Simulation summary

crystal & symmetry & method & result & experiment \\
\hline
cubic germanium monoselenide & - & r²SCAN+rVV10 & mean atomic volume 22 Å3/atom & GeSe (Pnma): volume 22.57 Å³/atom (diffraction) \\
MnFeAl$_{2}$ & Cmcm & PBEsol & cell length a 5.900 angstrom; unit cell dimension b 5.588 angstrom; lattice constant c 5.830 angstrom; ρ 5.692 g/cm³; average nearest-neighbor distance 2.493 angstrom; minimum distance between any two atoms 2.490 angstrom & - \\